DFT results

## Fe2CuPt (P4/mmm)
BEEF-vdW results
net moment: 1.54 μB per atom

## Sc3RuCu2 (P4/mmm)
SCAN results
computed band gap: 0.00 eV

## LaLiSTe (R-3m), +1.5% biaxial strain in the (10-10) plane, other dimensions held
HSE12s results
lowest optical phonon at the zone centre (negative if imaginary): 53.29 cm⁻¹

## ZnGeO3 ilmenite
rigid-ion Morse (force field) results
volume: 9.7 Å³ per atom

## Y3CoNi2 (P4/mmm)
DFT-HSE06 results
lowest optical phonon at the zone centre (negative if imaginary): 74.40 cm⁻¹

## K2BaSrI6 (C2/m)
DFT-r2SCAN results
hole mass (harmonic mean over directions): 1.259 m_e
highest zone-centre vibration of the computed cell: 130.8 cm⁻¹
energy of mixing from KSrI3 and KBaI3 in the Cmcm structure: 0.381 meV/atom

## Ga4NAs2Bi (I-42m)
DFT-PBEsol results
lowest optical phonon at the zone centre (negative if imaginary): 62.16 cm⁻¹

## TaSnSe2 (P-6m2)
PET-MAD-S 1.6 (machine-learned potential) results
energy of formation: -0.68 eV per atom

## Ti4MoCu3 (P4/mmm), on the lattice of Ti4MoRu3
DFT-HSE06 results
net moment: 0.33 μB per atom

## CsRb3Ca4As2Sb2 (I4mm)
DFT-PBEsol results
computed band gap: 1.51 eV

## YZn2Si (Amm2)
DFT-PBEsol results
density of states within about 0.2 eV of the Fermi level: 0.316 states/eV per atom

## NbVAu2 (P4/mmm)
DFT-HSE06 results
lowest optical phonon at the zone centre (negative if imaginary): 73.13 cm⁻¹

## Al3SbAs2 (I-4m2)
DFT (LDA) results
computed smallest direct gap: 1.171 eV

## Mg3PtPd2 (P4/mmm)
HISS results
computed band gap: 0.00 eV

## MgZnCd2Te4 (Cm), -1.5% biaxial strain in the (010) plane
evGW0@PBEsol results
computed smallest direct gap: 1.889 eV

## BaPbWO6 (P312)
PET-MAD-S 1.6 (machine-learned potential) results
bulk modulus: 82 GPa

## RbIrS2 (R3m)
HISS results
computed band gap: 2.93 eV

## WIrO4 (Cmmm)
DFT-r2SCAN results
density of states within about 0.2 eV of the Fermi level: 0.230 states/eV per atom

## PbMg3SSe3 (Pmm2)
DFT-PBEsol results
energy of formation: -0.99 eV per atom

## PbGe2 (Cm)
SCAN results
computed band gap: 0.00 eV

## CuCd2GaSe4 (I-4), -3.6% biaxial strain in the (110) plane
DFT-r2SCAN results
volume: 24.1 Å³ per atom

## Ag3In2Ge (P6/mmm)
MACE-MPA-0 (machine-learned potential) results
bulk modulus: 51 GPa

## Ta3Mn2Fe (P4/mmm), on the lattice of V3Mn2Fe
DFT-r2SCAN results
net moment: 0.12 μB per atom

## MgCdHg3Se5 (R3m)
DFT-HSE06 results
computed smallest direct gap: 0.557 eV

## wurtzite GaP (P6_3mc), +2.4% biaxial strain in the (10-10) plane
GFN1-xTB (tight binding) results
volume: 23.3 Å³ per atom
expt.: unstrained GaP (F-43m): volume = 20.24 Å³/atom (diffraction)

## Ba2AgAuP2 (P-6m2)
PET-OMat-S (machine-learned potential) results
bulk modulus: 56 GPa

## ordered CdS0.25Se0.75 (Pm)
Stillinger-Weber (force field) results
remark: without LO-TO splitting
top optical phonon: 354 cm⁻¹

## CsKSb2SSe3 (P1), -1.5% biaxial strain in the (001) plane
DFT-r2SCAN results
energy relative to the unstrained cell: 1.053 meV/atom
mean in-plane stress, positive in tension: -0.311 GPa

## InAl4Sb5 (I-4), on the lattice of GaAl4Sb5
DFT-r2SCAN results
remark: without LO-TO splitting
top optical phonon: 325 cm⁻¹

## phase III KNO3
DFT-r2SCAN results
remark: doubtful
hole mass (harmonic mean over directions): 3.475 m_e

## Y3PdCu2 (P4/mmm)
DFT-r2SCAN results
lattice constant a: 3.483 Å
lattice constant c: 10.40 Å
density: 6.583 g/cm³
mean distance to the nearest neighbour: 3.008 Å

## ZnTiO3 (Pnma), on the lattice of ZnZrO3
DFT-r2SCAN results
lowest optical phonon at the zone centre (negative if imaginary): -249.8 cm⁻¹
long-wavelength refractive index (mean over directions): 2.522